Simulation summary

Task: estimate the r2SCAN-D4//ωB97X-D3(BJ) result for gaseous Ni(CH3)Cl (remark: the singlet is spin-contaminated, so the true gap may be twice this).
Answer: energy of the singlet relative to the triplet 31.2 kJ/mol

Task: estimate the r2SCAN ΔSCF on r2SCAN+rVV10 geometries result for a Si atom (in C2H7NSi; bonded to H and N, and to O of the surface) of the adsorbed product of the step O-SiH(NMe2)2* + H → O-SiH(NMe2)* + HNMe2 (earlier: SiH(NMe2)3 binds at O-H and loses NMe2 as HNMe2) on silanol-terminated SiO2 (α-cristobalite, (101) face) with 4.9 single ≡Si–OH sites per nm² (surface concentration Γ = 0.61 nm⁻²) (remark: not checked against measurements; the product may have lower forms).
Answer: core-level Si 2p3/2 binding-energy shift (relative to Si bonded to H and 3 N in gaseous SiH(NMe2)3) 1.54 eV, initial-state part of the Si 2p3/2 shift (relative to Si bonded to H and 3 N in gaseous SiH(NMe2)3) 1.92 eV and final-state (screening) part of the Si 2p3/2 shift (relative to Si bonded to H and 3 N in gaseous SiH(NMe2)3) -0.38 eV

Q: What does rev-vdW-DF2//r2SCAN+rVV10 give for the reaction P (adatom) + Si (top layer) → P (top layer) + Si (adatom) (an adatom's exchange into the top layer) on bare Si(001)-(2×1) surface, biaxial strain −3.0% (surface supercell of 2.22 nm²) (remark: not checked against measurements)?
A: The activation barrier is 0.89 eV and the reverse barrier is 0.54 eV.

Q: What does r2SCAN+rVV10 give for SiH2I2 on the bare molybdenum (110) surface (coverage 0.89 per nm², reacted: split into Si (on Mo), 2 × H (on Mo) and 2 × I (on Mo), 2 Si-H and 2 I-Si bonds opened)?
A: The shortest bond from adsorbate I to surface Mo is 2.82 Å, the shortest bond from adsorbate Si to surface Mo is 2.43 Å and the shortest bond from adsorbate H to surface Mo is 1.93 Å.

Task: estimate the r2SCAN result for wurtzite GaN co-doped with Be (8.33% of cation sites) and Ti (8.33% of cation sites) (cell and ions relaxed to zero stress, single Ga40Be4Ti4N48 SQS cell) (remark: not checked against measurements).
Answer: lattice constant a 3.169 Å and lattice constant c 5.133 Å

Q: What does r2SCAN+rVV10 + spin-orbit coupling give for an adatom of C on free-standing monolayer 1T-SnS2 (remark: the same atoms are lower as another defect; such values missed their lab check)?
A: The transition level above valence band (0/-1) is 2.18 eV, the transition level below conduction band (0/-1) is -0.23 eV and the transition level relative to the vacuum level (0/-1) is -4.93 eV.

Q: What does r2SCAN give for the coherent twin boundary with (111) as the twin plane in C (Fd-3m, #227) (2% in-plane biaxial tension (strain)) (remark: not checked against measurements)?
A: The fault energy is 182 mJ/m².

Task: estimate the r2SCAN result for the V_Co defect in CoSi (P213, #198) (remark: this method missed its lab check on diffusion in compounds).
Answer: migration barrier 3.32 eV and activation energy of diffusion, formation plus migration (stoichiometric crystal at 300 °C) 4.42 eV

Q: What does r2SCAN+rVV10 give for a full inhibitor layer of (tert-butyl)(dimethylamino)dimethylsilane (bound by SiMe2(tBu)(NMe2) + H* → SiC6H15* + C2H7N) on OH-terminated amorphous Al2O3 (7.2 OH nm⁻²) (A = 1.11 nm², θ = 1.8 molecules nm⁻²) (remark: one patch of a glass that a learned potential made; the slab has a lower form; this layer may not form)?
A: The diameter of the widest opening once the most weakly held molecule is removed is 7.0 Å, the fraction of the surface covered by the molecules' van der Waals spheres is 0.76, the diameter of the widest opening is 3.3 Å and the mean height of the molecules' top atoms above the surface is 4.1 Å.

Task: estimate the HSE06 on r2SCAN geometries result for an O atom (bonded to 2 In and 1 Ga; 2.82 Å from the defect) at interstitial H (charge -1; as H on metal; nearest metals Ga at 1.6 Å, Zn at 2.9 Å, Ga at 3.2 Å, In at 3.2 Å and Ga at 3.3 Å) in InGaZnO4 (amorphous) (remark: such values missed their lab check; a learned potential made the glass; usually not the lowest form at this charge).
Answer: quadrupole coupling C_Q of ¹⁷O 3.98 MHz

Task: estimate the r2SCAN result for AgLi2Sn2 (I41/amd, #141).
Answer: lattice constant a 4.574 Å and lattice constant c 20.123 Å
As measured, it has a = 4.563, c = 20.182 Å (single crystal, single-crystal X-ray diffraction).

Q: What does r2SCAN give for S substituting for Si at the coincidence interface of Si-terminated NiSi2(111) with Ti-terminated TiN(111) (substituting on the most compressed Si site, one solute atom per 0.88 nm², matched at 7:12 surface cells, rotated by 10.9°, TiN strained by -2.8% and -2.8%) (remark: not checked against measurements; an idealized interface, with no sites tried inside the TiN; the solute relaxes over 1 Å off that site)?
A: The segregation energy from a substitutional site in bulk NiSi2 (negative if bound) is -0.47 eV.

Task: estimate the HSE06 (partly with r2SCAN force constants) + T-matrix and Boltzmann transport result for the Ge_Al defect in 2H-AlN (N_defect = 1e20 cm^-3, charge state -1, free-carrier scattering omitted) (remark: the same calculation in r2SCAN missed its lab check on dopants that give free carriers; the defect's scattering is probably a little low).
Answer: mean phonon-defect scattering rate from the force-constant change alone (2 THz) 7.1 ns⁻¹, mean phonon-defect scattering rate from the force-constant change alone (3 THz) 160 ns⁻¹, mean phonon-defect scattering rate from the force-constant change alone (4 THz) 290 ns⁻¹, mean phonon-defect scattering rate from the force-constant change alone (6 THz) 77 ns⁻¹, mean phonon-defect scattering rate from the force-constant change alone (8 THz) 110 ns⁻¹ and mean phonon-defect scattering rate from the force-constant change alone (12 THz) 120 ns⁻¹

Task: estimate the PBE0-D3(BJ) result for the gas-phase reaction [LaI3]2 → 2 LaI3 (remark: not checked against measurements).
Answer: dissociation enthalpy at 298 K 196.8 kJ/mol and reaction entropy at 298 K and 1 bar 189 J/(mol K)

Task: estimate the r2SCAN+rVV10 result for the TMCS/Ta(110) adsorption system with a bare substrate surface (coverage 0.81 per nm², reacted: split into SiC3H9 (on Ta) and Cl (on Ta), 1 Si-Cl bond opened) (remark: this method missed its lab check; other products may be lower).
Answer: reactive adsorption energy from the gas (negative if exothermic) -3.05 eV

Task: estimate the transition-state theory on HSE06-D3(BJ)//r2SCAN+rVV10 result for the reaction Si-H* + B2H6 → Si-B2H5* + H2 (ligand exchange on a hydrogen-ended surface) on H-passivated Si(100)-(2×1), each dimer atom bonded to one H (surface supercell of 1.18 nm²) (remark: not checked against measurements; other bonds change too).
Answer: log10 of the rate constant of crossing the barrier in s⁻¹ (from the adsorbed state, 300 °C) 1.5 and log10 of the rate constant of crossing the barrier in s⁻¹ (from the adsorbed state, 400 °C) 3.1